Simulation summary

Within BEEF-vdW, a Si-on-Ga substitution in cubic intermetallic ZrCu₂Ga (space group Fm-3m) (1 in every 8 substituted) is found to have a substitution energy E_sub of 0.5 eV.

The (10-10) face of trigonal ScHf₂N₃ (scandium hafnium nitride) (space group P-3m1) (11.0 Å thick film) was studied in r2SCAN, where its mean nearest-neighbour distance equals 2.129 angstrom, its slab thickness between the outermost nuclei equals 9.857 angstrom and its shortest interatomic contact equals 1.952 angstrom.

Within HSE06, monoclinic MgSn₃PbSe₅ (magnesium tin lead selenide) (space group Cm) is found to have a ΔE_mix vs. C2/m MgPb₄Se₅ and C2/m MgSn₄Se₅ of 1.233 meV atom⁻¹.

Within LDA, a neutral H interstitial in RbTl3I4 (space group Cmmm) (32-atom cell, from the pure elements) (remark: doubtful: it includes the strain energy of another functional's geometry) is found to have a defect formation energy of 1.8 eV.

a (001)-oriented monoclinic intermetallic AgAl surface (space group P2₁/m) (19.9 Å thick film) was studied in PBEsol, where its work function equals 4.4 eV.

Within HSE06, a Sn-on-Ge substitution in monoclinic Cu₂GeTe₃ (space group Cm) (1 in every 5 substituted) (remark: doubtful: it includes the strain energy of another functional's geometry) is found to have a substitution energy E_sub of -0.3 eV.

Ba3Mg4La (space group P4/mmm) was studied in PBEsol, where its lowest q = 0 optical phonon frequency ν_opt (minus sign if imaginary) equals 43.39 1/cm.

Within CHGNet 0.3.0 (machine-learned potential), a (10-10)-oriented hexagonal intermetallic GdPdTl surface (space group P-62m) (20.0 Å thick film) is found to have a surface energy per unit area of 0.5 J m-2.

a (100)-oriented orthorhombic intermetallic SrZnGa surface (space group Imm2) (9.2 Å thick film) was studied in r2SCAN, where its work function equals 3.4 eV.

A Hf-on-Sc substitution (12-fold site) in cubic Sc₄O (scandium oxide) (space group Pm-3m) (1 in every 32 substituted) was studied in HSE03, where its density of electronic states g(E) within roughly 0.4 eV on either side of the Fermi level equals 1.224 states/eV per atom.

Within DD-RSH-CAM, Au substituting for Zn (site 2 of 2) in CdHgZnS3 (space group Pmm2) (1 in 4) (remark: doubtful: the moment doesn't fit the electron count, so bands are partly filled on this k-mesh) is found to have a theoretical width of the largest electronic gap close to EF of 0.746 eV, a theoretical energy gap between occupied and unoccupied states of 0.000 eV, a net spin magnetic moment per cell of 0.500 Bohr magnetons and a highest spin moment of any atom of 0.155 Bohr magnetons.

A neutral vacancy on the N sublattice in hexagonal TaNbCN (space group P6₃mc) (32-atom supercell, referenced to the pure elements) was studied in PBEsol, where its defect formation energy equals 2.7 eV.

Neutral Ag on the Mg site (12-fold site) in hexagonal intermetallic BaMg₆Ag₄ (space group P-6m2) (33-atom simulation cell) was studied in r2SCAN, where its average nearest-neighbor outward relaxation at the defect site equals -0.024 angstrom and its maximum change in position of a host atom equals 0.095 angstrom.

orthorhombic intermetallic Cr₃Pt₃Au₂ (space group Cmmm) was studied in r2SCAN (remark: not the ground state), where its theoretical E_gap equals 0.0 eV.

Within optPBE-vdW, LaCN2F (space group P21/m) is found to have a bulk modulus B of 87 GPa.

A slab model of the (101) surface of Mn₂Co₄Ga₂C (manganese cobalt gallium carbide) (ca. 8 Å thick, in the ordered crystal's own setting) was studied in HSE06, where its magnetic moment per atom equals 1.3 Bohr magnetons per atom.

Within LDA, a neutral native Sr interstitial in tetragonal SrTa₂O₆ (strontium tantalum oxide) (space group P4/mmm) (36-atom supercell, referenced to the pure elements) (remark: doubtful: it includes the strain energy of another functional's geometry) is found to have a defect formation energy of -3.6 eV.

A Ga-on-Sn substitution in trigonal MgPbSnSe₃ (magnesium lead tin selenide) (space group P3m1) (1 in every 4 substituted) was studied in HISS (remark: doubtful: the moment doesn't fit the electron count, so bands are partly filled on this k-mesh), where its theoretical energy gap between occupied and unoccupied states equals 0.000 eV, its net spin magnetic moment per cell equals 0.750 Bohr magnetons and its highest spin moment of any atom equals 0.215 Bohr magnetons.

Within r2SCAN, orthorhombic intermetallic Pd₂Cu₇Al₃ (space group Imm2) is found to have a density of electronic states g(E) within roughly 0.4 eV on either side of the Fermi level of 0.311 states/eV per atom.

Within r²SCAN+SOC, trigonal intermetallic YPdTl (space group P31m) is found to have a density of electronic states g(E) within roughly 0.4 eV on either side of the Fermi level of 0.576 states/eV per atom.

Within r²SCAN+SOC, a neutral vacancy on the Hf sublattice (site 2 of 4) in rhombohedral Hf₄Zr₃C₇ (hafnium zirconium carbide) (space group R3m) (42-atom supercell, referenced to the pure elements) (remark: doubtful: it includes the strain energy of another functional's geometry) is found to have a defect formation energy of 9.9 eV.

Ru substituting for Cu in NbIrCu4 (space group F-43m) (1 in 16) was studied in HISS, where its density of electronic states g(E) within roughly 0.4 eV on either side of the Fermi level equals 0.260 states/eV per atom.

a (010)-oriented monoclinic Ag₂HgSiS₃Se surface (space group Cm) (7.9 Å thick film) was studied in r2SCAN, where its ionization energy equals 6.3 eV.

a (100)-oriented tetragonal Cs₂SnCl₄Br₂ surface (space group I4/mmm) (3.8 Å thick film) was studied in HSE06, where its theoretical minimum direct band gap equals 3.932 eV.

Within r²SCAN+rVV10, YScO3 (space group R3) is found to have a theoretical width of the largest electronic gap close to EF of 4.892 eV and a theoretical energy gap between occupied and unoccupied states of 4.892 eV. Experimentally, YScO3 (amorphous) has a band gap of 6.0 eV (film).

A Pt-on-Cu substitution in stannite Cu₂HgSnS₄ (1 in every 10 substituted) was studied in r2SCAN, where its theoretical width of the largest electronic gap close to EF equals 0.424 eV and its theoretical energy gap between occupied and unoccupied states equals 0.000 eV. In experiments on undoped Cu2HgSnS4 (I-42m), the band gap is 0.83 eV (powder, UV/Vis/NIR diffuse reflectance).

Within HSE12s, thortveitite-type Sc₂Si₂O₇ is found to have a theoretical width of the largest electronic gap close to EF of 6.951 eV and a theoretical energy gap between occupied and unoccupied states of 6.951 eV.

A neutral native Sr interstitial in cubic ordered Ba₀.₅Sr₀.₅Mg₂ (space group F-43m) (24-atom supercell, referenced to the pure elements) was studied in HSE06 (remark: doubtful: it includes the strain energy of another functional's geometry), where its defect formation energy equals 2.5 eV.

Within PBEsol, S substituting for Se (next to 4 Mo) in NaMo6Se8 (space group R-3) (1 in 16) is found to have a substitution energy E_sub of -0.4 eV.

Within vdW-DF3-opt1, a (001)-oriented orthorhombic intermetallic HfRhAl surface (space group Pnma) (11.2 Å thick film) is found to have a density of electronic states g(E) within roughly 0.2 eV on either side of the Fermi level of 0.582 states/eV per atom.

An Al-on-In substitution in β-InSe (1 in every 16 substituted) was studied in r²SCAN+D3(BJ), where its substitution energy E_sub equals -0.3 eV.

The (010) surface of ScAlO3 (space group P21/m) (9.7 Å film) was studied in rigid-ion Morse (force field), where its surface energy per unit area equals 1.9 J m-2.